| formula | space group | method | cell volume per atom [Å3/atom] | measured |
|---|---|---|---|---|
| RbCeTa₂O₇ | P4/mmm, No. 123 | r2SCAN+U | 15 | - |
| Pt₂NiAl | Fm3̄m, No. 225 | DFT (r2SCAN) | 14 | - |
| RbMgZrSe₃ | P2₁/m, No. 11 | r2SCAN+rVV10 | 28 | - |
| CaCu₂Al₂ | I4/mmm, No. 139 | DFT (r2SCAN) | 18 | - |
| C₂₄H₂₂FeN₄O₂ | P1̄, No. 2 | r2SCAN+rVV10 | 9 | - |
| Li₂Zn(CO₃)₂ | R3̄, No. 148 | DFT (r2SCAN) | 9 | - |
| LaAu10Bi | Pmmm | DFT (r2SCAN) | 21 | - |
| Fe₃(SO₄)₄·14H₂O | P1̄, No. 2 | r2SCAN+U+rVV10 | 9 | volume 9.45 Å³/atom (diffraction) |
| Hf₂AsN | R3m, No. 160 | DFT (r2SCAN) | 15 | - |
| Na₄PbSi₂S₆ | C2, No. 5 | DFT (r2SCAN) | 22 | - |
| K₄CdF₆ | R3̄c, No. 167 | DFT (r2SCAN) | 18 | - |
| V₁₂Ni | R3̄m, No. 166 | DFT (r2SCAN) | 13 | - |